## HfSn3Se6S2, sheet, +1.5% biaxial strain in its plane
DFT-PBE results
calculated band gap: 0.35 eV

## 3C-SiC (F-43m), +2.4% uniaxial strain along [001]
DFT-PBEsol results
calculated band gap: 1.09 eV
measured: unstrained SiC (cubic 3C zincblende, F-43m): band gap = 2.4 eV

## gallium oxide (R-3), +2.4% uniaxial deformation along [0001], cell otherwise fixed
DFT-PBE results
calculated band gap: 2.52 eV
measured: unstrained Ga2O3 (β, monoclinic): band gap = 4.8 eV (approximate)

## HgZnCl4, sheet
HSE06@PBE results
calculated band gap: 4.02 eV

## Ba2 Bi1 O6 Ta1 (P4/mmm)
revTPSS results
calculated band gap: 0.00 eV
measured: Ba2 Bi1 O6 Ta1 (R-3): band gap = 3.2 eV (film, 40 nm, optical absorption)

## AuSbV2O7 (C2)
DFT-HSE06 results
calculated band gap: 2.81 eV

## Al1 As1 C2 Ti4 (P-6m2)
DFT-PBEsol results
calculated band gap: 0.00 eV

## ScGaN2 (P3m1)
HSEsol results
calculated band gap: 3.43 eV

## palladium selenate (C2/c), +3.6% shear, axes [100] and [010]
PBE0@PBE results
remark: doubtful: the step to a band edge, which was taken from another method's bands, may not hold here
calculated band gap: 3.85 eV

## orthorhombic calcium hafnate, +1.5% equibiaxial strain in (100), other strain components zero
HSE06@PBE results
calculated band gap: 6.40 eV

## alpha-sodium aluminate, (0001) biaxial strain, ε = -2.4%
GLLB-SC results
calculated band gap: 8.73 eV

## Co1 Pt1 S1 Te1 (R3m)
rev-vdW-DF2 results
calculated band gap: 0.00 eV

## Ge1 Hf1 O8 Pb1 Si1 (P2)
GW (G₀W₀@PBE) results
calculated band gap: 2.66 eV

## S2 Sn1 Zn1 (R3m)
HSE06@PBE results
calculated band gap: 1.56 eV

## Co1 Ir1 Ni1 Ta1 (Pmmm)
DFT-PBEsol results
calculated band gap: 0.00 eV

## Cs2SnICl5 (I4mm)
HSE06@PBE results
calculated band gap: 2.65 eV

## Ge1 Se1 Sn1 Te1 (P4mm)
DFT (LDA) results
remark: doubtful: the gap is so narrow that the bands may be crossed or inverted
calculated band gap: 0.06 eV

## cesium platinum iodide (Fm-3m), (001) biaxial strain, ε = -2.4%
GLLB-SC results
calculated band gap: 0.83 eV
measured: unstrained Cs2PtI6 (Fm-3m): optical gap = 1.3 eV (powder, UV-vis-NIR with integrating sphere)

## Ag1 Ga1 Lu2 (P4/mmm), pressurized to 6 GPa
DFT-PBEsol results
calculated band gap: 0.00 eV

## Ge1 O4 Sn3 (Cm)
r2SCAN+rVV10 results
calculated band gap: 1.62 eV

## cubic BaFeO3 (Pm-3m), +0.5% biaxial strain in the (001) plane
DFT-PBE results
calculated band gap: 0.00 eV

## C2 N4 Ta5 W1 (Cm)
DFT-r2SCAN results
calculated band gap: 0.00 eV

## Al1 B1 N4 Y2 (Cm), pressurized to 10 GPa
DFT (LDA) results
calculated band gap: 1.90 eV

## theta-alumina, (001) biaxial strain, ε = -4.5%
GW (G₀W₀@PBE) results
calculated band gap: 7.66 eV
measured: unstrained Al2O3 (θ, C2/m): band gap = 7.4 eV